Calculated properties

DFT (PBE) gives Na3Bi2 [No. 15] (+2.4% [100] uniaxial strain) (remark: doubtful) a density of states within about 0.2 eV of the Fermi level of 0.301 states/eV per atom.

DFT (LDA) gives a 2D sheet of MoZrSe2Te2 a density of states within about 0.2 eV of the Fermi level of 0.624 states/eV per atom and a largest spin moment on one atom of 0.000 μB.

DFT (PBEsol) predicts that Hf6NiSb2 [No. 189] (+0.5% equibiaxial strain in (0001)) has a density of states within about 0.2 eV of the Fermi level of 0.568 states/eV per atom, an energy relative to the unstrained cell of 0.732 meV/atom and a mean in-plane stress, positive in tension of 1.213 GPa.

WC predicts that Co3Fe [C2/m] (+2.4% biaxial strain in the (001) plane) has a density of states within about 0.2 eV of the Fermi level of 1.005 states/eV per atom, a mean Fermi velocity of 2.868 10⁵ m/s, a spin polarisation near the Fermi level of -60.68 % and a largest spin moment on one atom of 2.525 μB.

DFT (LDA) predicts that Ge2SbGaTe5 [No. 156] has a density of states within about 0.2 eV of the Fermi level of 0.293 states/eV per atom.

LAK gives IrPtGeSi [No. 6] (-3% equibiaxial strain in (001)) a density of states within about 0.2 eV of the Fermi level of 0.137 states/eV per atom.

DFT (LDA) gives Bi [P4/nmm] a density of states within about 0.2 eV of the Fermi level of 0.602 states/eV per atom and a mean Fermi velocity of 12.98 10⁵ m/s.

DFT (PBEsol) predicts that Zr2TiMoN4 [No. 119] (+2% equibiaxial strain in (001)) has a density of states within about 0.2 eV of the Fermi level of 0.563 states/eV per atom, an energy relative to the unstrained cell of 17.05 meV/atom and a mean in-plane stress, positive in tension of 12.09 GPa.

WC gives orthorhombic PtSi [Pnma] (+2% biaxial strain in the (001) plane) a density of states within about 0.2 eV of the Fermi level of 0.229 states/eV per atom.

SCAN gives antiperovskite Cr3GaN [No. 221] (-1% equibiaxial strain in (001)) a density of states within about 0.2 eV of the Fermi level of 0.857 states/eV per atom.

rSCAN gives a 2D sheet of TiReS4 (strained +1.5% along both in-plane axes) a density of states within about 0.2 eV of the Fermi level of 0.243 states/eV per atom.

PBE+D3(BJ) predicts that InAgF2Cl2 [No. 99] (1 GPa) has a density of states within about 0.2 eV of the Fermi level of 0.193 states/eV per atom.

rVV10 gives GeC [No. 6] (+1% [100] uniaxial strain) a density of states within about 0.2 eV of the Fermi level of 0.233 states/eV per atom.

DFT (LDA) predicts that NbNiAl2 [No. 119] (+3% equibiaxial strain in (001)) has a density of states within about 0.2 eV of the Fermi level of 0.822 states/eV per atom, an energy relative to the unstrained cell of 15.78 meV/atom and a mean in-plane stress, positive in tension of 5.777 GPa.

DFT (PBEsol) predicts that CoNi2Cu [No. 10] has a density of states within about 0.2 eV of the Fermi level of 1.322 states/eV per atom, a mean Fermi velocity of 2.349 10⁵ m/s, a spin polarisation near the Fermi level of -71.95 %, a largest spin moment on one atom of 1.621 μB, a Drude plasma energy (mean over directions) of 6.027 eV and a resistivity times mean free path, ρλ (mean over directions) of 5.859 10⁻¹⁶ Ω m².

TPSS predicts that MoReS3Se [No. 156] has a density of states within about 0.2 eV of the Fermi level of 0.466 states/eV per atom, a spin polarisation near the Fermi level of 21.70 % and a largest spin moment on one atom of 0.488 μB.

DFT (r2SCAN) predicts that RhPt [No. 166] has a density of states within about 0.2 eV of the Fermi level of 1.643 states/eV per atom and a mean Fermi velocity of 4.398 10⁵ m/s.

DFT (r2SCAN) predicts that PaIr3 [Pm-3m] (+2.4% biaxial strain in the (001) plane) has a density of states within about 0.2 eV of the Fermi level of 0.469 states/eV per atom, a mean Fermi velocity of 6.275 10⁵ m/s, an energy relative to the unstrained cell of 25.71 meV/atom and a mean in-plane stress, positive in tension of 9.846 GPa.

DFT (PBEsol) gives Hf4WSi5 [No. 166] (3 GPa) a density of states within about 0.2 eV of the Fermi level of 0.299 states/eV per atom.

WC predicts that D03 Fe3Ga has a density of states within about 0.2 eV of the Fermi level of 0.826 states/eV per atom, a mean Fermi velocity of 2.541 10⁵ m/s, a spin polarisation near the Fermi level of -32.59 % and a largest spin moment on one atom of 2.334 μB. Experiment gives Fe3Ga (Fm-3m) an ordered moment of 2.18 μB (for Fe, 298 K, site D).

AM05 predicts that NaPb [P4/mmm] has a density of states within about 0.2 eV of the Fermi level of 0.477 states/eV per atom.

DFT (PBE) gives Mg2ScTa [No. 25] (+0.8% equibiaxial strain in (001)) a density of states within about 0.2 eV of the Fermi level of 0.937 states/eV per atom.

r²SCAN+rVV10 gives AgSbI4 [No. 156] (remark: doubtful) a density of states within about 0.2 eV of the Fermi level of 0.222 states/eV per atom.

DFT (LDA) predicts that ScZr3Si4 [No. 44] (+2% equibiaxial strain in (001)) has a density of states within about 0.2 eV of the Fermi level of 0.494 states/eV per atom.

DFT (r2SCAN) predicts that CaHg2As2 [No. 139] has a density of states within about 0.2 eV of the Fermi level of 0.428 states/eV per atom.

vdW-DF-C09 predicts that TiTaAl4 [Amm2] (-3% uniaxial strain along [010], other dimensions held) has a density of states within about 0.2 eV of the Fermi level of 0.410 states/eV per atom.

AM05 predicts that Nb2Ge3C5 [No. 160] (in the Nb2Si3C5 lattice) has a density of states within about 0.2 eV of the Fermi level of 0.358 states/eV per atom.

DFT (PBEsol) gives WMoO5 [No. 38] ((001) in-plane biaxial strain of +3.6%, no out-of-plane cell relaxation) a density of states within about 0.2 eV of the Fermi level of 0.409 states/eV per atom, an energy relative to the unstrained cell of 56.17 meV/atom and a mean in-plane stress, positive in tension of 17.76 GPa.

AM05 predicts that ThAl [No. 63] has a density of states within about 0.2 eV of the Fermi level of 1.015 states/eV per atom and a mean Fermi velocity of 3.512 10⁵ m/s.

DFT (PBEsol) predicts that Co [Fm-3m] (-2.4% biaxial strain in the (001) plane) has a density of states within about 0.2 eV of the Fermi level of 1.143 states/eV per atom, a mean Fermi velocity of 3.685 10⁵ m/s, a spin polarisation near the Fermi level of -72.31 %, a largest spin moment on one atom of 1.594 μB, an energy relative to the unstrained cell of 11.29 meV/atom and a mean in-plane stress, positive in tension of -7.684 GPa. As measured, Co (cubic close-packed (fcc), nanocrystalline, Fm-3m) has an ordered moment of 1.8 μB (film, 21.6 nm, for Co, 300 K, SQUID magnetometry).

DFT (PBEsol) predicts that HfTi3CN3 [Amm2] (on the lattice of HfZr3CN3) has a density of states within about 0.2 eV of the Fermi level of 0.438 states/eV per atom.

DFT (PBEsol) predicts that ZrSi [No. 65] has a density of states within about 0.2 eV of the Fermi level of 0.499 states/eV per atom.